DFT results

r2SCAN+rVV10 run on Y8Sb4AsSe3 (R-3m) finished: cell volume per atom = 27 Å³ per atom
r2SCAN meta-GGA run on KNaRuF6 (P-31c) finished: cell volume per atom = 17 Å³ per atom
r2SCAN meta-GGA run on Sc5S2 (C2/c) finished: cell volume per atom = 20 Å³ per atom
r2SCAN meta-GGA run on Rb2KZrOF5 (I4mm) finished: cell volume per atom = 19 Å³ per atom
r2SCAN meta-GGA run on Mn2CuAl3 (Cmmm) finished: cell volume per atom = 14 Å³ per atom
r2SCAN meta-GGA run on Am (Fm-3m) finished: cell volume per atom = 34 Å³ per atom; vs experiment: volume = 29.30 Å³/atom (diffraction)
r2SCAN meta-GGA run on HfTiAs (P4/nmm) finished: cell volume per atom = 17 Å³ per atom
r2SCAN+U+rVV10 run on CoSb2F8 (C2/m) finished: cell volume per atom = 17 Å³ per atom
r2SCAN meta-GGA run on La2Pt2Si (Immm) finished: cell volume per atom = 22 Å³ per atom
r2SCAN meta-GGA run on V6FeIr (Pm-3) finished: cell volume per atom = 13 Å³ per atom
r2SCAN meta-GGA run on Na2NpS3 (C2/m) finished: cell volume per atom = 23 Å³ per atom
r2SCAN meta-GGA run on Sr2MnMoN4 (Pmmn) finished: cell volume per atom = 16 Å³ per atom